According to HSE06+D3(BJ), HfZrVSe6 (space group R3) has a net moment of 0.17 μB/atom.
Measurements on Ni2MnSb (Fm-3m) find a saturation moment per atom of 0.805 μB (low-temperature magnetization). At the r²SCAN level, Heusler Ni2MnSb (space group Fm-3m, cubic) shows a net moment of 1.06 μB/atom.
At the TASK level, the gadolinium yttrium oxide GdYO4 (space group C2/m, monoclinic) (C2/m site ordering, fraction of unlike pairs = 64%) shows a net moment of 1.17 μB/atom.
According to r²SCAN, IrCoNi2Al4 intermetallic (space group Pmmm, orthorhombic) has a net moment of 0.20 μB/atom.
At the PBEsol level, CoPt6Sn (space group P4/mmm) (+2% biaxial strain in the (001) plane) shows a net moment of 0.44 μB/atom.
According to HSE06+D3(BJ), Mo2V2STe7 (space group P3m1) (+0.5% uniaxial strain along [0001]) has a net moment of 0.18 μB/atom.
According to r²SCAN, CsCl-type NiMn (biaxially strained by +1% in the (001) plane, cell otherwise fixed) has a net moment of 2.43 μB/atom.
According to PBEsol, AlB2-type CrB2 (uniaxial strain ∥ [0001]: +0.5%) has a net moment of 0.00 μB/atom.
At the HSE06 level, MnCo3Pd (space group Imm2) (remark: doubtful: the result may owe much to the strain of another method's geometry) shows a net moment of 1.99 μB/atom.
According to MGGAC, Fe4IrAl5 (space group P4/mmm) (+1.6% biaxial strain in the (001) plane, other dimensions held) has a net moment of 0.81 μB/atom.
At the r²SCAN level, FePtCuNi2 intermetallic (space group Cm, monoclinic) (R3m site ordering, fraction of unlike pairs = 20%) shows a net moment of 0.93 μB/atom.
At the PBEsol level, the chromium tungsten nitride CrWN2 (space group R3m, rhombohedral) (uud spin arrangement) shows a net moment of 0.17 μB/atom.
At the r²SCAN level, Li2MnCl4 (space group I-42m) (+2.4% biaxial strain in the (001) plane) shows a net moment of 0.71 μB/atom.
As measured, unstrained Fe (Im-3m) has a saturation moment per atom of 2.22 μB (bulk). At the LDA+SOC level, bcc Fe (space group Im-3m, cubic) (uniaxial strain ∥ [111]: -2.4%) shows a net moment of 2.02 μB/atom.
According to PBEsol, the nickel nitride Ni8N (space group Fm-3m, cubic) (uniaxial strain ∥ [001]: +1%) has a net moment of 0.25 μB/atom.
At the PBEsol level, CuGeF4 (space group C2/c, monoclinic) shows a net moment of 0.17 μB/atom.
According to BEEF-vdW, the lanthanum chromium silicide LaCr2Si2 (space group I4/mmm, tetragonal) has a net moment of 0.00 μB/atom.
At the PBE+U level, NiZn3Mn8O16 (space group P-4m2) shows a net moment of 0.07 μB/atom.
According to PBEsol+SOC, C10H8Cl2CuI2N2 (space group P-1, triclinic) (uniaxial strain ∥ [100]: +1%) has a net moment of 0.04 μB/atom.
At the LDA level, Ca2V3O8 (space group C2/m) shows a net moment of 0.23 μB/atom.
At the PBEsol level, the manganese copper tin sulfide Mn2CuSnS4 (space group I-42m, tetragonal) (constrained to the Mn2AgSnS4 lattice) shows a net moment of 0.00 μB/atom.
At the PBEsol level, the zinc chromium aluminum oxide Zn2CrAl3O8 (space group R-3m, rhombohedral) shows a net moment of 0.21 μB/atom.
At the PBE+U level, Bi3CrNbO9 (space group P21) shows a net moment of 0.14 μB/atom.
According to HSE06, Fe4Ir2GaSn intermetallic (space group P-4m2, tetragonal) has a net moment of 1.61 μB/atom.
As measured, Co0.25Pt0.75 (Pm-3m) has a saturation moment per atom of 0.61 μB. According to PBEsol, CoPt3 (space group Pmmn) has a net moment of 0.78 μB/atom.
According to HSE03, Mn13CoIr2 (space group P4/mmm) (remark: doubtful: it relaxed to a cell whose proportions differ from the given one's by over 8%) has a net moment of 3.64 μB/atom.
At the TASK level, the cesium erbium sulfide CsErS2 (space group P63/mmc, hexagonal) (remark: not the ground state) shows a net moment of 0.75 μB/atom.
At the HSE06 level, the potassium rubidium uranium oxide KRbU2O6 (space group Fm-3m, cubic) (uniaxial strain ∥ [111]: +3%) shows a net moment of 0.20 μB/atom.
According to rVV10, the magnesium manganese silicide MgMnSi (space group P4/nmm, tetragonal) (uniaxial strain ∥ [001]: -1.2%) has a net moment of 0.55 μB/atom.
At the PBEsol level, Ce2Pt4ZnSn3 intermetallic (space group P-4m2, tetragonal) (biaxially strained by -2.25% in the (110) plane) shows a net moment of 0.17 μB/atom.
According to PBEsol, MoFeIrPb intermetallic (space group R3m, rhombohedral) has a net moment of 0.00 μB/atom.
According to r²SCAN, MnW3Co8 intermetallic (space group P-4m2, tetragonal) has a net moment of 1.48 μB/atom.